Crystal; Symmetry; System; measured; Theory; Remark; Total magnetic moment per atom [μB per atom]
KOsOBr4; C2/m; 2D sheet, 1-layer; -; r²SCAN+D3(BJ); doubtful; 0.00
NaMoF6 (sodium molybdenum fluoride); Fm-3m; (001) face, film 12.6 angstroms in thickness; -; HSE06 hybrid DFT; -; 0.12
HfTaMn2; P4/mmm; (110) surface, 8.7 Å film; -; HSE06 hybrid DFT; -; 0.64
Ba3Ta2CrO9 (barium tantalum chromium oxide); P-3m1; -; -; r2SCAN meta-GGA; -; 0.13
Co; -; (0001) thin film, roughly 10 angstroms thick; -; MS1; -; 1.77
intermetallic Ti4TaFe5; P4/mmm; (110) face, film 6.2 angstroms in thickness; -; DFT (PBEsol); -; 0.15
intermetallic CoPt3; R-3m; -; Co0.25Pt0.75 (Pm-3m): saturation moment per atom 0.61 μB; HSE12s; -; 0.78
FeSi (iron silicide); -; (110) thin film, ~14 Å thick, outermost Fe replaced by Mn; -; rev-vdW-DF2; -; 0.18
intermetallic Nb5Fe; Cmmm; (100) face, film 9.1 angstroms in thickness; -; r2SCAN meta-GGA; -; 0.18
FeIr4Zn; -; (110) film, about 8 Å thick, with Mn for the outermost Fe; -; DFT-LDA; -; 0.42
HfVO4 (hafnium vanadium oxide); P2_1/c; (001) face, film 14.6 angstroms in thickness; -; HSE06 hybrid DFT; -; 0.17
SrCuNiF6 (strontium copper nickel fluoride); C2; (100) face, film 10.8 angstroms in thickness; -; r2SCAN meta-GGA; -; 0.33
intermetallic Y2FeCo3; P6_3/mmc; (10-10) face, film 13.2 angstroms in thickness; -; DFT (PBEsol); -; 0.79
Fe8N; I4/mmm; (101) surface, 12.4 Å film; -; r2SCAN meta-GGA; -; 2.43
intermetallic Fe2Pd8Pt; C2/m; -; -; LDA+SOC; -; 0.82
intermetallic Fe2CoPt3; Cmmm; (010) face, film 5.7 angstroms in thickness; -; r2SCAN meta-GGA; -; 1.67
Co4ZnSi3 (cobalt zinc silicide); R3; -; -; DFT (PBEsol); -; 0.20
FeCo2B (iron cobalt boride); -; (010) thin film, ~10 Å thick, outermost Co replaced by Pd; -; r2SCAN meta-GGA; -; 1.16
GdSeO3Cl; Pnma; (010) face, film 7.0 angstroms in thickness; -; r2SCAN meta-GGA; -; 1.17
Pd2Ni; -; (001) film, about 12 Å thick ({110} on the underlying cubic axes); -; mBEEF; -; 0.56
intermetallic Co2Ni3Cu; P-3m1; (0001) face, film 18.2 angstroms in thickness; -; r2SCAN meta-GGA; -; 0.98
intermetallic Fe2Al; -; (0001) thin film, thickness ≈ 10 Å, indexed as {111} in the underlying cubic cell, Mn substituted for the outermost Fe; -; DFT (PBEsol); -; 1.56
BaOsF6; R-3m; (11-20) surface, 7.5 Å film; -; HSE06 hybrid DFT; -; 0.25
intermetallic BaIrNiCu; R3m; (11-20) face, film 4.2 angstroms in thickness; -; DFT (PBEsol); -; 0.15